We ran r²SCAN+SOC on Ba2Nb5O9 (space group P4/mmm) and found that its volume is 13.4 Å³ per atom. Experiment gives it a volume of 13.29 Å³/atom (diffraction).
When Ni2PdTiGe2 (space group P4mm) is calculated with GGA-PBEsol, the volume is 13.6 Å³ per atom.